Simulation summary

compound & space group & measured & method & volume [Å³/atom] \\
\hline
WMoS$_{2}$Te$_{2}$ & P2/m & - & rVV10 & 22.4 \\
Mg$_{2}$TiGeN$_{4}$ & Pmn2$_{1}$ & - & PET-OMat-S+D3(BJ) (machine-learned potential) & 12.1 \\
α-tin monoselenide & Pnma & SnSe (Fm-3m): volume 27.27 Å³/atom (diffraction) & rev-vdW-DF2 & 27.4 \\
Rb2CaZn2S4 & C2/m & - & r2SCAN+D4 & 24.8 \\